When YInGa2O6 (P-3m1) is calculated with DFT-r2SCAN, the electron effective mass is 0.32 m_e.

When Li2ZrF6 (P-31m) is measured, the volume is 11.09 Å³/atom (diffraction). We ran PET-OMat-S (machine-learned potential) on Li2ZrF6 (P-31m) and found that its mean atomic volume is 11.5 Å³/atom.